| Crystal | Symmetry | Functional | Volume per atom [Å3/atom] | measured |
|---|---|---|---|---|
| Ca₅Au₂ | C2/c, no. 15 | PET-OMAD-S (machine-learned potential) | 30.5 | volume = 31.50 Å³/atom (diffraction) |